compound	space group	theory	remark	V/N [Å³/atom]	experimental value
AlIn$_2$P$_2$As	I-4m2, #119	PBE	-	25	-
SnMo$_6$As	Pm-3, #200	PET-OMAD-S (machine-learned potential)	-	16	-
hcp Zn	P63/mmc	PET-OMat-S (machine-learned potential)	doubtful: it relaxed to a cell whose proportions differ from the given one's by over 8%	15	volume 15.21 Å³/atom (diffraction)
TaC	P6$_3$mc, #186	PBE	-	14	TaC (Fm-3m): volume 11.04 Å³/atom (diffraction)
FeCu$_3$Si$_4$	R3, #146	PBE	-	12	-
Cu$_3$Ba$_3$SiGe$_2$	R32, #155	SevenNet-0 (machine-learned potential)	-	27	-
AlPtY	P-62m, #189	LDA	-	19	-
RuGe	Pm-3m, #221	r²SCAN	-	14	-